r²SCAN+D3(BJ) gives orthorhombic S8O [Pca21, No. 29] (P = 4 GPa) a mean atomic volume of 19.3 Å3/atom. As measured, S8O (Pca21) at ambient pressure has a volume of 23.66 Å³/atom (diffraction).